First-principles data

Experiment gives Ga0.25Al0.75N (alloy, wurtzite, P63mc) a band gap of 5.25 eV (film, 300 K, deep-UV photoluminescence).
Q: What does LDA give for monoclinic ordered Ga0.25Al0.75N (P21)?
A: The calculated widest gap near the Fermi level is 3.667 eV and the calculated gap between filled and empty levels is 3.667 eV.

Task: estimate the HSE06 result for the F_N defect in cubic SiC2N4 (Pn-3m) (1/16 substitution).
Answer: calculated widest gap near the Fermi level 5.194 eV and calculated gap between filled and empty levels 5.194 eV